Computed values

Within r2SCAN, SnSi5C6 (No. 156) is found to have a unit cell dimension a of 3.160 Å and a unit-cell edge length c of 15.59 Å.
HfGeSi4N8 (No. 82) was studied in PBEsol, where its unit cell dimension a equals 6.738 Å and its unit-cell edge length c equals 6.600 Å.
Within LDA, RuNiAl6 (No. 187) is found to have a unit cell dimension a of 4.177 Å, a unit-cell edge length c of 7.622 Å, a ρ_calc of 4.638 g/cc, an average nearest-neighbour interatomic distance of 2.454 Å and a shortest interatomic distance of 2.412 Å.
Within PBEsol, a Mg dopant on an Ag site (Mg_Ag) in Ag2ZnSnO4 (No. 164) (12.5% Mg substitution) is found to have a unit cell dimension a of 3.219 Å, a unit-cell edge length c of 12.44 Å, a ⟨d⟩ from the doped site to its 2 NNs of 1.968 Å and a ΔV_atom/V_atom of 0.378 %.
Within r2SCAN, InAlSb2 (No. 156) is found to have a unit cell dimension a of 4.486 Å and a unit-cell edge length c of 7.403 Å.
N substituting for Ge in GeSi7 (Pm) (1 in 4) was studied in PBEsol, where its unit cell dimension a equals 6.253 Å, its cell length b equals 3.782 Å, its unit-cell edge length c equals 6.560 Å, its ⟨d⟩ from the doped site to its 4 NNs equals 1.971 Å and its ΔV_atom/V_atom equals -4.613 %.
Within PBEsol, Li2O (Fm-3m) is found to have a unit cell dimension a of 4.577 Å, a ρ_calc of 2.070 g/cc, an average nearest-neighbour interatomic distance of 1.982 Å and a shortest interatomic distance of 1.982 Å. Measurements on it find a = 4.61 Å (300 K, neutron diffraction) and a density of 2.013 g/cm³ (CaF2 type).
Substitutional Si (Si_Al) in Al (No. 225) (1 out of 27) was studied in PBE, where its unit cell dimension a equals 4.035 Å, its ⟨d⟩ from the doped site to its 12 NNs equals 2.845 Å and its ΔV_atom/V_atom equals -0.471 %.
Within PBEsol, a (100) film of RuO2 (about 9 Å thick) is found to have a unit cell dimension a of 3.094 Å, a cell length b of 4.466 Å, an average nearest-neighbour interatomic distance of 1.911 Å and a thickness between the outermost atoms of 8.637 Å.
Within PBEsol, a P dopant on a Sb site (P_Sb) in Ca4In4SbAs3 (No. 160) (1 out of 4) is found to have a unit cell dimension a of 8.311 Å, a unit-cell edge length c of 16.42 Å, a ⟨d⟩ from the doped site to its 7 NNs of 2.932 Å and a ΔV_atom/V_atom of -1.220 %.
Within r2SCAN+D3(BJ), As substituting for S (next to 3 Mo) in TiMoS2Se2 (P3m1) (12.5% As) is found to have a unit cell dimension a of 3.337 Å, a unit-cell edge length c of 12.32 Å, a ⟨d⟩ from the doped site to its 3 NNs of 2.527 Å and a ΔV_atom/V_atom of 0.090 %.
Co2Cu3 (No. 166) was studied in PBE, where its unit cell dimension a equals 2.511 Å and its unit-cell edge length c equals 31.72 Å.
A Pt dopant on an Au site (Pt_Au) in AuCd3 (No. 221) (1 out of 8) was studied in PBEsol, where its unit cell dimension a equals 4.224 Å, its ⟨d⟩ from the doped site to its 12 NNs equals 2.956 Å and its ΔV_atom/V_atom equals -0.692 %.
Within r2SCAN, a Si dopant on a Pb site (Si_Pb) in La5Pb3Cl (No. 193) (1 out of 12) is found to have a unit cell dimension a of 9.698 Å, a unit-cell edge length c of 6.961 Å, a ⟨d⟩ from the doped site to its 13 NNs of 3.603 Å and a ΔV_atom/V_atom of -1.220 %.
Ti2PtNiSi2 (Pmc21) was studied in PBE, where its unit cell dimension a equals 3.730 Å, its cell length b equals 7.229 Å, its unit-cell edge length c equals 6.277 Å, its ρ_calc equals 7.962 g/cc, its average nearest-neighbour interatomic distance equals 2.434 Å and its shortest interatomic distance equals 2.312 Å.
Within PBEsol, zinc-blende BeS is found to have a unit cell dimension a of 4.841 Å, a ρ_calc of 2.405 g/cc, an average nearest-neighbour interatomic distance of 2.096 Å and an average bond length from S to its 4 closest atoms of 2.096 Å. As measured, BeS (F-43m) has a = 4.865 Å (sphalerite, 298 K) and a density of 2.36 g/cm³ (cubic, 298 K).
Within r2SCAN, As substituting for Ge in wurtzite SiGe (P63mc) (5.56% As) is found to have a unit cell dimension a of 3.914 Å, a unit-cell edge length c of 6.416 Å, a ⟨d⟩ from the doped site to its 4 NNs of 2.437 Å and a ΔV_atom/V_atom of -0.006 %.
HfTiSi4 (No. 6) was studied in PBEsol, where its unit cell dimension a equals 3.583 Å, its cell length b equals 3.594 Å, its ρ_calc equals 6.279 g/cc, its average nearest-neighbour interatomic distance equals 2.519 Å and its average bond length from Hf to its 10 closest atoms equals 2.756 Å.
Within PBE, anatase TiO2 (No. 141) (at a (001) biaxial strain of +2.4%) is found to have a unit cell dimension a of 3.894 Å and a unit-cell edge length c of 9.390 Å. Measurements on unstrained TiO2 (anatase, I41/amd) find a = 3.785, c = 9.514 Å.
Within PBEsol, a Te dopant on a Cl site (Te_Cl) in Sr3Fe2O5Cl2 (No. 139) (12.5% Te substitution) (remark: not the ground state) is found to have a unit cell dimension a of 3.885 Å, a unit-cell edge length c of 24.05 Å, a ⟨d⟩ from the doped site to its 5 NNs of 3.072 Å and a ΔV_atom/V_atom of 2.433 %.
Within PBE+D3(BJ), a Sb dopant on a S site (Sb_S) (next to 3 Ga) in InGaSSe (No. 156) (25% Sb substitution) is found to have a unit cell dimension a of 3.820 Å, a unit-cell edge length c of 16.45 Å, a ⟨d⟩ from the doped site to its 3 NNs of 2.760 Å and a ΔV_atom/V_atom of 2.854 %.
A vanadium dopant on a Zr site in cubic perovskite BaZrO3 (1 out of 8) was studied in PBEsol, where its unit cell dimension a equals 4.164 Å, its ⟨d⟩ from the doped site to its 6 NNs equals 1.998 Å and its ΔV_atom/V_atom equals -1.914 %.
Within PBE, Pb3Se2Te (No. 12) is found to have a unit cell dimension a of 7.780 Å, a cell length b of 13.43 Å and a unit-cell edge length c of 4.470 Å.
Ga substituting for Si (site 4 of 4) in Ir2PtNiSi4 (Pm) (6.25% Ga) was studied in PBE, where its unit cell dimension a equals 5.440 Å, its cell length b equals 3.474 Å, its unit-cell edge length c equals 6.064 Å, its ⟨d⟩ from the doped site to its 8 NNs equals 2.620 Å and its ΔV_atom/V_atom equals 0.661 %.
Within PBEsol, Zn4ZrP2As2 (No. 123) is found to have a unit cell dimension a of 3.901 Å and a unit-cell edge length c of 11.38 Å.
Within PBE+D3(BJ), a Bi dopant on a Se site (Bi_Se) in In4Te2SeS (No. 156) (1 out of 4) is found to have a unit cell dimension a of 4.189 Å, a unit-cell edge length c of 16.85 Å, a ⟨d⟩ from the doped site to its 3 NNs of 2.859 Å and a ΔV_atom/V_atom of 1.303 %.
Within r2SCAN, PtCuAl4 (No. 97) is found to have a unit cell dimension a of 6.080 Å and a unit-cell edge length c of 4.944 Å.
Within PBEsol, In substituting for Cd in Pb3Cd2Te5 (C2/m) (16.7% In) is found to have a unit cell dimension a of 14.70 Å, a cell length b of 4.432 Å, a unit-cell edge length c of 10.86 Å, a ⟨d⟩ from the doped site to its 6 NNs of 3.091 Å and a ΔV_atom/V_atom of 0.500 %.
Within PBEsol, TaW2Mo2C5 (P3m1) is found to have a unit cell dimension a of 2.916 Å and a unit-cell edge length c of 14.15 Å.
Within PBE, a C dopant on a N site (C_N) (site 2 of 2) in delta3-MoN (1 out of 16) is found to have a unit cell dimension a of 5.751 Å, a unit-cell edge length c of 5.671 Å, a ⟨d⟩ from the doped site to its 6 NNs of 2.168 Å and a ΔV_atom/V_atom of 0.191 %.
I substituting for Se (next to 3 Pt) in TaPtSe4 (P-3m1) (1 in 16) was studied in rev-vdW-DF2, where its unit cell dimension a equals 3.620 Å, its unit-cell edge length c equals 11.97 Å, its ⟨d⟩ from the doped site to its 3 NNs equals 2.751 Å and its ΔV_atom/V_atom equals 2.133 %.
An Ag dopant on a Mg site (Ag_Mg) (site 2 of 2) in Mg3Zn2S5 (No. 139) (16.7% Ag substitution) was studied in r2SCAN, where its unit cell dimension a equals 3.638 Å, its unit-cell edge length c equals 25.91 Å, its ⟨d⟩ from the doped site to its 6 NNs equals 2.612 Å and its ΔV_atom/V_atom equals 0.438 %.